When unstrained Pd (Fm-3m) is measured, the band gap is 0 eV (a metal, no gap). r²SCAN-L gives Pd [Fm-3m] (+1.6% uniaxial strain along [111]) a calculated band gap E_g of 0.0 eV. LDA predicts that tetragonal Ag2Au [I4/mmm] has a near-Fermi-level density of states (DOS, window half-width ≈ 0.2 eV) of 0.291 states/eV per atom and an avg. Fermi velocity v_F of 11.46 10⁵ m/s. HSE06 gives monoclinic ordered Cs0.25Rb0.25Li0.5Br0.25Cl0.75 [Cm] a calculated direct band gap of 5.750 eV. r2SCAN predicts that tetragonal La2ZnGa [P4/mmm] has a volume of 27 Å³/atom. HSE06+D3(BJ) predicts that orthorhombic SiS2 [Ibam] has a calculated band gap E_g of 3.9 eV. r2SCAN predicts that cubic TiAuGa [F-43m] (remark: without LO-TO splitting) has a maximum zone-center phonon frequency (no LO-TO splitting) of 229 cm^-1. PBEsol+D3(BJ) gives tetragonal ordered Zn0.5Hg0.5Sn0.5Ge0.5P2 [I-4] a hole effective mass m_h* harmonically averaged over directions of 0.137 mₑ. WC predicts that cubic SrLi3 [Pm-3m] (remark: doubtful: it includes the strain energy of another functional's geometry) has an enthalpy of mixing ΔH_mix with respect to pure Fm-3m strontium and Fm-3m lithium of 105.7 meV per atom. r2SCAN gives monoclinic PtAu5 [C2/m] a near-Fermi-level density of states (DOS, window half-width ≈ 0.2 eV) of 0.307 states/eV per atom. HSE06 predicts that tetragonal Na2LiTaS4 [P-42m] (uniaxial strain ε = +2% along [100]) has a lowest ω_opt(Γ) (< 0 if imaginary) of 50.33 cm^-1. When CdTe (F-43m) is measured, the volume is 34.01 Å³/atom (diffraction). r2SCAN gives zinc-blende CdTe [F-43m] a volume of 35 Å³/atom. r²SCAN+SOC predicts that tetragonal BaCuAlSi2 [I-4m2] has a ΔH_f of -0.3 eV atom⁻¹. PET-OMAD-S (machine-learned potential) predicts that rhombohedral CdHg2Be2Te5 [R3m] (remark: without LO-TO splitting) has a maximum zone-center phonon frequency (no LO-TO splitting) of 474 cm^-1. In experiments on LiCrO2 (R-3m), the ordered moment is 2.68 μB (for Cr, neutron diffraction). vdW-DF-cx predicts that layered LiCrO2 [R-3m] has a maximum site-projected spin moment of 2.746 Bohr magnetons. r²SCAN+rVV10 gives rhombohedral Cu2CrBr6 [R-3] a ΔH_f of -0.9 eV atom⁻¹. HSE06 predicts that Au3AgCu2 [P4/mmm] has a near-Fermi-level density of states (DOS, window half-width ≈ 0.2 eV) of 0.216 states/eV per atom. PET-OMAD-S (machine-learned potential) predicts that cubic Nb3Ru [Fm-3m] has a volume of 16 Å³/atom. PET-OMAD-S+D3(BJ) (machine-learned potential) predicts that monoclinic ordered In0.5Ga0.5Se [Cm] (remark: doubtful: it relaxed to a cell whose proportions differ from the given one's by over 8%) has a volume of 22 Å³/atom. r2SCAN predicts that hexagonal ZrOsGa [P-62m] has a ΔH_f of -0.6 eV atom⁻¹. PBEsol gives BaFe2PAs [I4mm] (-1.5% uniaxial strain along [100]) (remark: without LO-TO splitting) a maximum zone-center phonon frequency (no LO-TO splitting) of 430 cm^-1. When unstrained WS2 (3R, R3m) is measured, the optical gap is 2.07 eV. DSH predicts that 3R-WS2 [R3m] (+1.2% uniaxial strain along [11-20]) has a calculated band gap E_g of 1.6 eV. HSE03 gives tetragonal Sc3Pd2Ag [P4/mmm] a lowest ω_opt(Γ) (< 0 if imaginary) of 72.63 cm^-1. LDA predicts that triclinic HgSc2SeTe3 [P1] has a calculated direct band gap of 1.333 eV. PET-OMAD-S (machine-learned potential) gives tetragonal Ti3InAl2 [P4/mmm] a bulk elastic modulus of 107 GPa.